First-principles data

CaTi4O8 in R-3m, neutral Ti-site vacancy (site 1 of 2), 26-atom cell, from the pure elements by HSE (remark: doubtful: it includes the strain energy of another functional's geometry) -> defect formation energy 7.36 eV
mercury sulfide in P4_2/mnm, (110)-oriented surface, 12.7 Å film by HSE -> electron affinity χ 4.96 eV
fluorite neptunium dioxide, (311)-oriented surface, 8.0 Å film by GGA-PBEsol -> average nearest-neighbor distance ⟨d_NN⟩ 2.152 angstrom, film thickness (nucleus to nucleus) 7.010 angstrom, shortest interatomic distance d_min 1.963 angstrom
W4Se3Te5 in P3m1, Sb substituting for Te (site 3 of 5), 1 in 15 by r2SCAN+rVV10 (remark: doubtful) -> total spin magnetic moment of the cell 0.495 μ_B, max. atomic spin moment m_s 0.095 μ_B
Cu2HgGeS2Te2 in Fmm2 by GGA-PBEsol (remark: doubtful: the average over energy may be far from the value at the Fermi level itself, and can even change the other way) -> average DOS within approximately ±0.4 eV of the Fermi level 0.181 states/eV per atom
Hf5VRu4 in P4/mmm by GGA-PBEsol (remark: not the ground state; doubtful) -> lowest zone-center optical phonon frequency (negative if imaginary) 50.28 cm⁻¹
Y2Ru3CoSi4 in P-4m2 by WC -> average DOS within approximately ±0.4 eV of the Fermi level 0.491 states/eV per atom
Ta2VC2 in R-3m by r2SCAN+SOC -> average DOS within approximately ±0.2 eV of the Fermi level 0.369 states/eV per atom
ZnIn8 in I4/mmm, (100)-oriented surface, 9.9 Å film by GGA-PBEsol (remark: doubtful) -> average DOS within approximately ±0.2 eV of the Fermi level 0.477 states/eV per atom
rock-salt scandium monosulfide, As substituting for Sc, 1 in 16 by PET-MAD-S 1.6 (machine-learned potential) -> energy of substitution 6.00 eV
ScAuZnAl in F-43m, (110)-oriented surface, 6.8 Å film by GGA-PBEsol -> surface energy σ 1.27 J/m^2
Ag3Hg in Pm-3m, Sn substituting for Hg, 1 in 8 by HSE03 -> average DOS within approximately ±0.4 eV of the Fermi level 0.236 states/eV per atom
V7Mo2 in C2/m, (001) surface, 8.5 Å film by GGA-PBEsol -> workfunction 3.80 eV
Hg3Zn2SeTe4 in Imm2, (010) surface, 4.4 Å film by LDA -> electron affinity χ 3.96 eV
Mg2Ir5CuB2 in P4/mbm, Pt substituting for Ir (4-fold site), 1 in 20 by LDA (remark: doubtful: it includes the strain energy of another functional's geometry) -> energy of substitution -0.15 eV
Ge6SnSe8 in R-3, 2D sheet, 1 layer by r2SCAN+rVV10 -> conduction-band effective mass 0.38 m_e
Cd2Zn4S3Se3 in P3m1, neutral S-site vacancy (site 3 of 3), 48-atom cell by HSE -> mean outward displacement of first-shell atoms from the defect site -0.148 angstrom, maximum host-atom displacement 0.707 angstrom
LiLuS2 in R-3m, neutral O interstitial, 28-atom cell, from the pure elements by MACE-MPA-0 (machine-learned potential) -> defect formation energy -1.09 eV
Ta5Au in Cmmm by GGA-PBEsol -> lowest zone-center optical phonon frequency (negative if imaginary) 78.62 cm⁻¹
InAl2C in P6_3/mmc, (10-10)-oriented surface, 10.8 Å film by HSE -> calculated bandgap energy 0.00 eV
In6AsSb5 in C2, neutral Sb-site vacancy (site 5 of 5), 36-atom cell, from the pure elements by PET-MAD-S 1.6 (machine-learned potential) -> defect formation energy 2.54 eV
RuCoCu, (10-10) film, about 9 Å thick, with Ni for the outermost Cu by HISS -> average DOS within approximately ±0.2 eV of the Fermi level 0.344 states/eV per atom, spin polarization near E_F -14.67 %, max. atomic spin moment m_s 2.351 μ_B
Y2LuSc3Pd6 in Immm by PET-OMAD-S (machine-learned potential) -> bulk modulus 103 GPa
TaW2Mo in P4mm by PBEsol+DMFT -> calculated bandgap energy 0.00 eV
chromium triiodide, 2D sheet by BLYP -> max. atomic spin moment m_s 3.137 μ_B
Fe5Si3 in P63/mcm, Al substituting for Fe (15-fold site), 1 in 20 by r²SCAN -> energy of substitution 0.26 eV
Mg4Co in C2/c, (001)-oriented surface, 11.7 Å film by r²SCAN (remark: doubtful) -> workfunction 3.37 eV
diiron boride in I4/mcm, Ga substituting for B, 6.25% Ga by GGA-PBEsol -> average DOS within approximately ±0.4 eV of the Fermi level 0.860 states/eV per atom, spin polarization near E_F -8.56 %, total spin magnetic moment of the cell 54.37 μ_B, max. atomic spin moment m_s 1.786 μ_B
Sc2Pt2In in P4/mbm, (100)-oriented surface, 11.3 Å film by BEEF-vdW (remark: doubtful) -> average DOS within approximately ±0.2 eV of the Fermi level 0.559 states/eV per atom
paraguanajuatite (bismuth selenide), C substituting for Se (3-fold site), 8.33% C by HSE06+D3(BJ) (remark: doubtful: the moment doesn't fit the electron count, so bands are partly filled on this k-mesh) -> calculated widest gap in the density of states around E_F 0.495 eV, calculated gap between the highest occupied and lowest unoccupied levels 0.000 eV, total spin magnetic moment of the cell 0.750 μ_B, max. atomic spin moment m_s 0.418 μ_B; vs observed: undoped Bi2Se3 (quintuple-layer structure, R-3m): band gap 0.3 eV (ARPES)
Pd4Cu in I4/mmm, (110)-oriented surface, 3.9 Å film by r²SCAN -> average nearest-neighbor distance ⟨d_NN⟩ 2.611 angstrom, film thickness (nucleus to nucleus) 1.942 angstrom, shortest interatomic distance d_min 2.548 angstrom
ZnIn2Se4 in P-42m, Te substituting for Se, 1 in 16 by sX-LDA -> calculated widest gap in the density of states around E_F 1.323 eV, calculated gap between the highest occupied and lowest unoccupied levels 1.323 eV; vs observed: undoped ZnIn2Se4 (phase not stated): band gap 1.82 eV (one of three discrepant reported values)